DFT results

In experiments on LaIrSi (P213), the Debye temperature is 205 K (polycrystal, calorimetric, T^3 term of the low-temperature heat capacity). When LaIrSi (P213) is calculated with r²SCAN (remark: metallic, and in good metals electrons carry most of the heat), the electronic thermal conductivity from the Wiedemann–Franz law at 300 K is 13 W/m-K, the B/G is 5.04, the longitudinal elastic wave velocity (v$_l$) is 4.05 km/s, the shear wave velocity is 1.61 km/s, the mean sound velocity v$_m$ is 1.82 km/s, the characteristic Debye temperature Θ is 193 K and the minimum lattice thermal conductivity is 0.52 W/m-K.

When Tl$_2$ScPuSe$_4$ (P2/m, No. 10) is calculated with r2SCAN+rVV10, the electron effective mass m* is 22.00 mₑ.

When LiBa2AsO (P21/m) is calculated with r2SCAN+rVV10, the b-axis hole effective mass is 0.25 mₑ, the m$_h$ at 2° to [001] is 2.4 mₑ and the valence-band hole effective mass at an angle of 2° to the reciprocal axis a* is 15 mₑ.

When NaYBr$_4$ (P2/m, No. 10) is calculated with r2SCAN + spin-orbit coupling, the spin splitting ΔE$_{VB}$ is 0.00 meV, the valence-band spin-splitting coefficient α is 0.00 eV Å, the spin splitting Δ$_{CB}$ is 0.00 meV and the k-linear conduction-band spin-splitting coefficient is 0.00 eV Å.